Simulation summary

With rVV10, we obtain for a neutral missing Bi atom (site 2 of 3) in Bi$_3$SSbTe$_5$ in Cm (30-atom cell, from the pure elements) a defect formation enthalpy ΔH$_f$ of 2.49 eV.

Calculations on the (0 0 1) surface plane of Cl$_3$RbSr in Pnma (15.2 Å film) with DFT-LDA yield a VBM depth below vacuum of 6.95 eV.

Calculations on the (11-20) surface of RuNi2Cu in R3m (6.4 Å film) with r²SCAN yield a vacuum work function of 4.39 eV.

With HISS+SOC, we obtain for the (11-20) surface of LiLuSTe in P3m1 (10.2 Å film) a VBM depth below vacuum of 5.62 eV.

With HISS, we obtain for Ba$_2$Ga$_4$PSe$_7$ in C222 (close pair) a calculated occupied-unoccupied gap of 1.120 eV, a total magnetic moment per cell of 2 Bohr magnetons and a maximum spin magnetic moment on a single atom of 0.470 Bohr magnetons.

Measurements on undoped CdCu2GeS4 (orthorhombic wurtzite-like, Pmn21) find a band gap of 2.05 eV (quoted from earlier experiment). With HSE, we obtain for Cd-site Bi in wurtzite-stannite CdCu$_2$GeS$_4$ (1 in 4) (remark: doubtful) a calculated largest energy gap near the Fermi level of 0.896 eV.

With HSEsol, we obtain for the (010) surface of Ag3InSn2 in Cmcm (8.5 Å film) a density of states N(E) averaged over approximately E$_F$ ± 0.2 eV of 0.336 states/eV per atom.

With r²SCAN, we obtain for the (10$\bar{1}$1) surface plane of In$_4$PdPt$_2$ in R$\bar{3}$m (3.6 Å film) a surface formation energy of 0.80 J/m2.

With r2SCAN+D3(BJ)-ATM, we obtain for In3AlGa3P2As5 in Cm a reciprocal of the direction-averaged inverse hole effective mass of 0.162 mₑ and a mixing energy relative to In$_3$Al$_4$P$_2$As$_5$ and In$_3$Ga$_4$P$_2$As$_5$ in the Cm structure of 0.516 meV per atom.

With GGA-PBEsol, we obtain for a neutral missing Y atom in Cl$_6$Li$_2$RbY in R$\bar{3}$ (40-atom cell) a total magnetic moment per cell of 3 Bohr magnetons and a maximum spin magnetic moment on a single atom of 0.401 Bohr magnetons.

Calculations on S-site P (next to 4 Sc) in AgS$_8$Sc$_5$ in I$\bar{4}$m2 (1 in 16) with GGA-PBEsol yield a calculated largest energy gap near the Fermi level of 1.078 eV and a calculated occupied-unoccupied gap of 0.000 eV.

Calculations on the (11$\bar{2}$0) surface plane of K$_6$O$_2$Se in P$\bar{3}$1m (6.9 Å film) with HISS+SOC (remark: doubtful: it includes the strain energy of another functional's geometry) yield a surface formation energy of 0.24 J/m2.